DFT results

Q: What does GW (G0W0 from PBE) give for galena (PbS) in Fm-3m?
A: The calculated energy gap is 0.59 eV.
Measurements on it find a band gap of 0.41 eV (cubic, 298 K).

Task: estimate the PBEsol result for KYS2 in #166 (under an applied pressure of 4 GPa).
Answer: volume 23.2 Å^3/atom
Experiment gives KYS2 (R-3m) at ambient pressure a volume of 25.54 Å³/atom (293 K, diffraction).

Task: estimate the PBEsol result for FeB-type LaSi.
Answer: K_0 74 GPa

Task: estimate the LDA result for AlBP2 in #156 (+3% uniaxial deformation along [1-100]).
Answer: volume 15.8 Å^3/atom